PET-OMat-S+D3(BJ) (machine-learned potential) gives the yttrium silver sulfide YAgS$_2$ (space group P2/m) a bulk modulus of 59 GPa.
MACE-MPA-0 (machine-learned potential) gives the lead aluminum niobium oxide Pb$_2$AlNbO$_6$ (space group Pmm2) a volume of 13.0 Å³/atom.
PBEsol gives the scandium yttrium oxide ScYO$_3$ (space group P2$_1$/m) a lowest optical phonon at the zone centre (negative if imaginary) of 29.73 cm⁻¹, a mean electronic relative permittivity of 4.279 and a long-wavelength refractive index (mean over directions) of 2.068.
PBEsol+SOC gives IrPd (space group P-6m2) a density of states within about 0.2 eV of the Fermi level of 1.591 states/eV per atom.
rVV10+SOC predicts that CeHI$_2$ (space group P6$_3$/mmc) has a net moment of 0.24 μB/atom.
MACE-MPA-0+D3(BJ) (machine-learned potential) gives Hf$_2$SnS$_4$Se$_2$ (space group P$\bar{3}$m1) (remark: without LO-TO splitting) a top optical phonon of 321 cm-1.
PBEsol gives the potassium mercury tin selenide K$_2$HgSnSe$_4$ (space group I$\bar{4}$2m) ((001) plane strained biaxially by +3%) (remark: without LO-TO splitting) a top optical phonon of 230 cm-1.
r2SCAN gives the V-Ru compound VRu$_2$ (space group Immm) (at the lattice parameters of VNi$_2$) a lowest optical phonon at the zone centre (negative if imaginary) of 141.8 cm⁻¹.
r2SCAN gives MgCdSn2P4 (space group I-4) a volume of 25.3 Å³/atom.
r2SCAN predicts that the Zn-Al compound Zn$_2$Al (space group C2/m) has an energy of formation of 0.04 eV/atom.
AM05 predicts that the nickel scandium germanide Ni$_2$ScGe$_2$ (space group I4/mmm) has a volume of 14.7 Å³/atom.
PET-OMat-S (machine-learned potential) predicts that SnGe6Si (space group P3m1) has a lowest optical phonon at the zone centre (negative if imaginary) of 41.77 cm⁻¹.
vdW-DF3-opt2 gives the Au-Cu compound Au$_3$Cu (space group I4/mmm) a density of states within about 0.2 eV of the Fermi level of 0.282 states/eV per atom and a mean Fermi velocity of 11.31 10⁵ m/s.
r2SCAN gives InGa5B2Sb8 (space group R3m) (remark: without LO-TO splitting) a top optical phonon of 548 cm-1.
SCAN predicts that Ti$_3$W$_3$Ge$_2$Si (space group P$\bar{6}$2m) has a density of states within about 0.2 eV of the Fermi level of 0.739 states/eV per atom.
HSE06 gives the Ti-Co-Ni compound Ti$_4$CoNi$_7$ (space group P2/m) a density of states within about 0.4 eV of the Fermi level of 0.592 states/eV per atom.
BEEF-vdW gives Co3Ag2Sn (space group C2/m) a density of states within about 0.2 eV of the Fermi level of 0.870 states/eV per atom, a spin polarisation near the Fermi level of -60.75 % and a largest spin moment on one atom of 1.849 μB.
r2SCAN gives Be$_3$Zn$_5$S$_5$Se$_3$ (space group P3m1) a density of 4.145 g/cm³, a mean distance to the nearest neighbour of 2.245 Å, a lattice constant a of 3.750 Å, a lattice constant c of 24.70 Å and a mean distance from the Be site to its 4 nearest neighbours of 2.214 Å.
r2SCAN gives anti-CdI2-type Ti$_2$O (-1% [1$\bar{1}$00] uniaxial strain) (remark: without LO-TO splitting) a top optical phonon of 501 cm-1.
SCAN gives MgCdGe$_2$As$_4$ (space group I$\bar{4}$) (under an applied pressure of 3 GPa) a calculated band gap of 0.86 eV.
HSE06+D3(BJ) gives 2H-TaS$_2$ ((0001) plane strained biaxially by +1.5%) a density of states within about 0.2 eV of the Fermi level of 0.635 states/eV per atom, an energy relative to the unstrained cell of 7.288 meV/atom and a mean in-plane stress, positive in tension of 4.321 GPa.
WC predicts that the lithium mercury aluminum selenide LiHg$_2$AlSe$_4$ (space group I$\bar{4}$) has a hole mass (harmonic mean over directions) of 0.319 m_e.
HSEsol gives TiPt2Ag (space group I4/mmm) a calculated band gap of 0.00 eV.
PBEsol gives the cesium lithium cadmium oxide CsLiCdO$_2$ (space group P3m1) (remark: without LO-TO splitting) a top optical phonon of 488 cm-1.
HSE06 predicts that ordered Sc$_{0.8}$In$_{0.2}$N (space group Immm) has a calculated band gap of 1.66 eV.
HSE06 predicts that CuHg2GaTe4 (space group Cm) has a volume of 31.4 Å³/atom.
HSE06 predicts that the vanadium copper sulfide V$_2$CuS$_4$ (space group Imm2) (under an applied pressure of 5 GPa) has a volume of 16.8 Å³/atom.
MS0 gives the Sr-Zr-Pt compound SrZrPt$_2$ (space group P4/mmm) (remark: doubtful) a mean Fermi velocity of 4.985 10⁵ m/s.
vdW-DF2 predicts that the copper lutetium sulfide CuLuS$_2$ (space group R$\bar{3}$m) has a volume of 20.5 Å³/atom. Experimentally, CuLuS2 (Pnma) has a volume of 20.06 Å³/atom (diffraction).
HSE06 predicts that InAl$_5$As$_3$P$_3$ (space group P3m1) ((0001) plane strained biaxially by -1%) (remark: without LO-TO splitting) has a top optical phonon of 472 cm-1.
PET-MAD-S 1.6 (machine-learned potential) predicts that the Zr-Au-Al compound ZrAu$_2$Al (space group Fm$\bar{3}$m) has a volume of 18.2 Å³/atom.
HSE06 predicts that LiThNSe (space group R$\bar{3}$m) (+4.5% [11$\bar{2}$0]/[1$\bar{1}$00] shear strain) has a calculated smallest direct gap of 2.895 eV, an energy relative to the unstrained cell of 5.427 meV/atom and a shear stress of 2.038 GPa.